Calculated properties

Q: What does HSEsol give for laurite (RuS2) (at p = 6 GPa)?
A: The calculated lowest direct bandgap is 2.147 eV.
Measurements on RuS2 (Pa-3) at ambient pressure find a smallest direct gap of 1.85 eV.

Task: estimate the BLYP result for Pb2SSe [R-3m] (started as Cm).
Answer: calculated band gap 0.8 eV
Measurements on PbS0.5Se0.5 (alloy, Fm-3m) find a band gap of 0.33 eV (300 K).

Task: estimate the GGA-PBE result for GeSe2 [Fdd2] (biaxial ε_∥ = +2.25%, (001) plane).
Answer: lattice constant a 12.02 Å, cell length b 24.69 Å, unit-cell parameter c 8.227 Å, theoretical density 3.763 g cm⁻³, mean distance to the closest neighbouring atom 2.400 Å and minimum first-shell coordination distance d_min of Ge 2.397 Å
In experiments on unstrained GeSe2 (amorphous), the density is 4.22 g/cm³.

Task: estimate the BLYP result for YAlO3 [P3m1] (remark: doubtful: it relaxed to a cell whose proportions differ from the given one's by over 8%).
Answer: average electron effective mass 0.43 m0